| formula | space group | method | volume [Å³/atom] | measured |
|---|---|---|---|---|
| LuHfIr$_2$ | Fm$\bar{3}$m | DFT-PBE | 18.3 | - |
| BaP2N4 | Ama2 | DFT-r2SCAN | 13.1 | - |
| NaPH$_2$ | Fddd | DFT-r2SCAN | 20.4 | - |
| tetragonal InTe | I4/mcm | DFT-r2SCAN | 33.3 | InTe (Fm-3m): volume = 29.22 Å³/atom (diffraction) |
| YCrGeO$_5$ | C2/c | r2SCAN+U | 11.7 | - |
| CaNiSn$_3$ | I4mm | DFT-r2SCAN | 23.7 | - |
| K$_2$Ce(PO$_4$)$_2$ | I4$_1$/amd | DFT-r2SCAN | 16.0 | volume = 15.86 Å³/atom (diffraction) |
| VWCl5 | Cm | r2SCAN+U | 24.4 | - |
| AgCd | P31m | DFT-r2SCAN | 18.7 | AgCd (Pm-3m): volume = 18.46 Å³/atom (diffraction) |
| L12 Pt$_3$Zn | Pm$\bar{3}$m | DFT-PBE | 15.2 | volume = 14.75 Å³/atom (diffraction) |
| NbV$_4$O$_5$ | I4/m | r2SCAN+U | 11.2 | - |
| Y$_2$Fe$_8$Co$_9$ | P6/mmm | DFT-r2SCAN | 13.2 | - |